crystal & space group & lab value & theory & remark & result \\
\hline
Cu$_3$Se$_2$S & Cmcm & - & Boltzmann equation in r2SCAN & without scattering by electrons; metallic, and in good metals electrons carry most of the heat; the lattice part leaves out scattering by electrons, so may be too high & κ$_L$,max/κ$_L$,min at 300 K (r2SCAN, BTE) 2.87; lattice thermal conductivity along the least conductive direction at 300 K (r2SCAN) 1.07 W m-1 K-1; Tr(κ$_L$)/3 at 300 K from DFT (r2SCAN) and the Boltzmann transport equation 2.28 W m-1 K-1 \\
Ac6NpO12 & R-3 & - & Boltzmann equation in r2SCAN & without scattering by spins & κ$_L$,max/κ$_L$,min at 300 K (r2SCAN, BTE) 1.14; smallest eigenvalue of the κ$_L$ tensor at 300 K (r2SCAN-BTE) 4.14 W m-1 K-1; Tr(κ$_L$)/3 at 300 K from DFT (r2SCAN) and the Boltzmann transport equation 4.33 W m-1 K-1; average lattice thermal conductivity at 300 K for a grain size of 50 nm (r2SCAN) 2.2 W m-1 K-1 \\
mercury cadmium selenide HgCd$_2$Se$_3$ & Cc & - & Boltzmann equation in r2SCAN+rVV10 & - & κ$_L$,max/κ$_L$,min at 300 K (r2SCAN, BTE) 1.21; smallest eigenvalue of the κ$_L$ tensor at 300 K (r2SCAN-BTE) 0.67 W m-1 K-1; mean relative spectral width of the phonon modes at 300 K from Boltzmann transport theory at the r²SCAN level 4.30 %; Tr(κ$_L$)/3 at 300 K from DFT (r2SCAN) and the Boltzmann transport equation 0.75 W m-1 K-1 \\
GaGe2Sb & I-42d & - & Boltzmann equation in r2SCAN+rVV10 & without scattering by electrons & κ$_L$,max/κ$_L$,min at 300 K (r2SCAN, BTE) 1.05; smallest eigenvalue of the κ$_L$ tensor at 300 K (r2SCAN-BTE) 20.43 W m-1 K-1; Tr(κ$_L$)/3 at 300 K from DFT (r2SCAN) and the Boltzmann transport equation 21.16 W m-1 K-1 \\
gadolinium gallium oxide Gd$_3$GaO$_6$ & Cmc2$_1$ & thermal conductivity 3.2 W/(m K) (polycrystal, 98% dense, 295 K, laser flash) & Boltzmann equation in r2SCAN & without scattering by spins & κ$_L$,max/κ$_L$,min at 300 K (r2SCAN, BTE) 1.53; smallest eigenvalue of the κ$_L$ tensor at 300 K (r2SCAN-BTE) 4.06 W m-1 K-1; orientationally averaged κ$_{lat}$ at 300 K from r2SCAN 5 W m-1 K-1 \\
Y$_2$SiTe & R$\bar{3}$m & - & Boltzmann equation in r2SCAN & without scattering by electrons; metallic, and in good metals electrons carry most of the heat; the lattice part leaves out scattering by electrons, so may be too high & κ$_L$,max/κ$_L$,min at 300 K (r2SCAN, BTE) 1.07; lattice thermal conductivity along the least conductive direction at 300 K (r2SCAN) 12.68 W m-1 K-1; Tr(κ$_L$)/3 at 300 K from DFT (r2SCAN) and the Boltzmann transport equation 12.97 W m-1 K-1 \\
cesium yttrium cadmium selenide CsYCdSe$_3$ & Cmcm & - & Boltzmann equation in r2SCAN+rVV10 & - & κ$_L$,max/κ$_L$,min at 300 K (r2SCAN, BTE) 3.04; smallest eigenvalue of the κ$_L$ tensor at 300 K (r2SCAN-BTE) 0.69 W m-1 K-1; mean relative phonon linewidth at 300 K (dispersion-corrected r2SCAN) 2.0 %; Tr(κ$_L$)/3 at 300 K from DFT (r2SCAN) and the Boltzmann transport equation 1.41 W m-1 K-1 \\
Y$_2$CTe & P6$_3$/mmc & - & Boltzmann equation in r2SCAN+rVV10 & without scattering by electrons; metallic, and in good metals electrons carry most of the heat; the lattice part leaves out scattering by electrons, so may be too high & κ$_L$,max/κ$_L$,min at 300 K (r2SCAN, BTE) 1.12; smallest eigenvalue of the κ$_L$ tensor at 300 K (r2SCAN-BTE) 6.00 W m-1 K-1; average κ$_{lat}$ (r2SCAN+vdW, 300 K) 6.23 W m-1 K-1 \\
CuIn$_2$AsS$_2$ & I$\bar{4}$m2 & - & Boltzmann equation in r2SCAN & without scattering by electrons & κ$_L$,max/κ$_L$,min at 300 K (r2SCAN, BTE) 1.39; smallest eigenvalue of the κ$_L$ tensor at 300 K (r2SCAN-BTE) 4.92 W m-1 K-1; orientationally averaged κ$_{lat}$ at 300 K from r2SCAN 6.2 W m-1 K-1 \\
neodymium gold oxide Nd$_3$AuO & Cmcm & - & Boltzmann equation in r2SCAN & without scattering by electrons; metallic, and in good metals electrons carry most of the heat; the lattice part leaves out scattering by electrons, so may be too high & κ$_L$,max/κ$_L$,min at 300 K (r2SCAN, BTE) 1.95; smallest eigenvalue of the κ$_L$ tensor at 300 K (r2SCAN-BTE) 1.25 W m-1 K-1; orientationally averaged κ$_{lat}$ at 300 K from r2SCAN 1.7 W m-1 K-1 \\
Cu$_2$CdSnSe$_3$S & Cm & - & Boltzmann equation in r2SCAN & without scattering by electrons & κ$_L$,max/κ$_L$,min at 300 K (r2SCAN, BTE) 1.21; smallest eigenvalue of the κ$_L$ tensor at 300 K (r2SCAN-BTE) 4.46 W m-1 K-1; Tr(κ$_L$)/3 at 300 K from DFT (r2SCAN) and the Boltzmann transport equation 4.85 W m-1 K-1 \\
crednerite CuMnO$_2$ & - & - & Boltzmann equation in r2SCAN & without scattering by spins & κ$_L$,max/κ$_L$,min at 300 K (r2SCAN, BTE) 3.17; lattice thermal conductivity along the least conductive direction at 300 K (r2SCAN) 9.50 W m-1 K-1; Tr(κ$_L$)/3 at 300 K from DFT (r2SCAN) and the Boltzmann transport equation 21.64 W m-1 K-1 \\
Ga₄MnCdS₈ & P4̄ & - & Boltzmann equation in r2SCAN+rVV10 & without scattering by spins & κ$_L$,max/κ$_L$,min at 300 K (r2SCAN, BTE) 1.09; smallest eigenvalue of the κ$_L$ tensor at 300 K (r2SCAN-BTE) 6.86 W m-1 K-1; average κ$_{lat}$ (r2SCAN+vdW, 300 K) 7.06 W m-1 K-1 \\
AgZn2AlTe4 & I-42m & - & Boltzmann equation in r2SCAN+rVV10 & - & κ$_L$,max/κ$_L$,min at 300 K (r2SCAN, BTE) 1.15; smallest eigenvalue of the κ$_L$ tensor at 300 K (r2SCAN-BTE) 4.08 W m-1 K-1; mean relative phonon linewidth at 300 K (dispersion-corrected r2SCAN) 1.4 %; Tr(κ$_L$)/3 at 300 K from DFT (r2SCAN) and the Boltzmann transport equation 4.47 W m-1 K-1 \\
Zn3Se2S & Cc & - & Boltzmann equation in r2SCAN+rVV10 & - & κ$_L$,max/κ$_L$,min at 300 K (r2SCAN, BTE) 1.13; smallest eigenvalue of the κ$_L$ tensor at 300 K (r2SCAN-BTE) 14.17 W m-1 K-1; mean relative spectral width of the phonon modes at 300 K from Boltzmann transport theory at the r²SCAN level 1.23 %; Tr(κ$_L$)/3 at 300 K from DFT (r2SCAN) and the Boltzmann transport equation 15.10 W m-1 K-1; direction-averaged lattice thermal conductivity κ$_L$ for 20 nm grains at 300 K from dispersion-corrected r2SCAN 2.87 W m-1 K-1 \\
manganese hydride Mn$_4$H$_7$ & P$\bar{4}$3m & - & Boltzmann equation in r2SCAN+rVV10 & without scattering by electrons or spins; metallic, and in good metals electrons carry most of the heat; the lattice part leaves out scattering by electrons, so may be too high & κ$_L$,max/κ$_L$,min at 300 K (r2SCAN, BTE) 1.00; smallest eigenvalue of the κ$_L$ tensor at 300 K (r2SCAN-BTE) 35.18 W m-1 K-1; Tr(κ$_L$)/3 at 300 K from DFT (r2SCAN) and the Boltzmann transport equation 35.18 W m-1 K-1; direction-averaged lattice thermal conductivity κ$_L$ for 20 nm grains at 300 K from dispersion-corrected r2SCAN 9.64 W m-1 K-1 \\
Ga$_2$SbP & R3m & - & Boltzmann equation in r2SCAN & without scattering by electrons & κ$_L$,max/κ$_L$,min at 300 K (r2SCAN, BTE) 1.17; smallest eigenvalue of the κ$_L$ tensor at 300 K (r2SCAN-BTE) 22.61 W m-1 K-1; Tr(κ$_L$)/3 at 300 K from DFT (r2SCAN) and the Boltzmann transport equation 25.11 W m-1 K-1 \\
SnHgAg₂Te₄ & I4̄2m & - & Boltzmann equation in r2SCAN+rVV10 & without scattering by electrons & κ$_L$,max/κ$_L$,min at 300 K (r2SCAN, BTE) 1.03; smallest eigenvalue of the κ$_L$ tensor at 300 K (r2SCAN-BTE) 0.70 W m-1 K-1; average κ$_{lat}$ (r2SCAN+vdW, 300 K) 0.713 W m-1 K-1 \\
Ga8SbP7 & F-43m & - & Boltzmann equation in r2SCAN & - & κ$_L$,max/κ$_L$,min at 300 K (r2SCAN, BTE) 1.00; smallest eigenvalue of the κ$_L$ tensor at 300 K (r2SCAN-BTE) 37.01 W m-1 K-1; mean relative spectral width of the phonon modes at 300 K from Boltzmann transport theory at the r²SCAN level 0.65 %; orientationally averaged κ$_{lat}$ at 300 K from r2SCAN 37.0 W m-1 K-1 \\
In8Sb7As & F-43m & - & Boltzmann equation in r2SCAN & without scattering by electrons; metallic, and in good metals electrons carry most of the heat; the lattice part leaves out scattering by electrons, so may be too high & κ$_L$,max/κ$_L$,min at 300 K (r2SCAN, BTE) 1.00; smallest eigenvalue of the κ$_L$ tensor at 300 K (r2SCAN-BTE) 12.25 W m-1 K-1; Tr(κ$_L$)/3 at 300 K from DFT (r2SCAN) and the Boltzmann transport equation 12.25 W m-1 K-1; average lattice thermal conductivity at 300 K for a grain size of 20 nm (r2SCAN) 2.17 W m-1 K-1 \\
Mg$_6$Se$_5$S & C2/m & - & Boltzmann equation in r2SCAN & - & κ$_L$,max/κ$_L$,min at 300 K (r2SCAN, BTE) 1.22; lattice thermal conductivity along the least conductive direction at 300 K (r2SCAN) 4.69 W m-1 K-1; mean relative spectral width of the phonon modes at 300 K from Boltzmann transport theory at the r²SCAN level 3.18 %; Tr(κ$_L$)/3 at 300 K from DFT (r2SCAN) and the Boltzmann transport equation 5.13 W m-1 K-1 \\
Cr$_4$SiS$_8$ & F$\bar{4}$3m & - & Boltzmann equation in r2SCAN & without scattering by spins & κ$_L$,max/κ$_L$,min at 300 K (r2SCAN, BTE) 1.00; smallest eigenvalue of the κ$_L$ tensor at 300 K (r2SCAN-BTE) 13.44 W m-1 K-1; orientationally averaged κ$_{lat}$ at 300 K from r2SCAN 13.44 W m-1 K-1 \\
stannite-type Cu$_2$ZnGeSe$_4$ & - & Cu2ZnGeSe4 (phase not stated): thermal conductivity 3.21 W/(m K) (300 K) & Boltzmann equation in r2SCAN & without scattering by electrons & κ$_L$,max/κ$_L$,min at 300 K (r2SCAN, BTE) 1.15; smallest eigenvalue of the κ$_L$ tensor at 300 K (r2SCAN-BTE) 6.29 W m-1 K-1; orientationally averaged κ$_{lat}$ at 300 K from r2SCAN 6.92 W m-1 K-1 \\
neodymium molybdenum oxide NdMoO$_4$ & C2/c & - & Boltzmann equation in r2SCAN & without scattering by spins & κ$_L$,max/κ$_L$,min at 300 K (r2SCAN, BTE) 1.34; smallest eigenvalue of the κ$_L$ tensor at 300 K (r2SCAN-BTE) 2.90 W m-1 K-1; orientationally averaged κ$_{lat}$ at 300 K from r2SCAN 3.34 W m-1 K-1 \\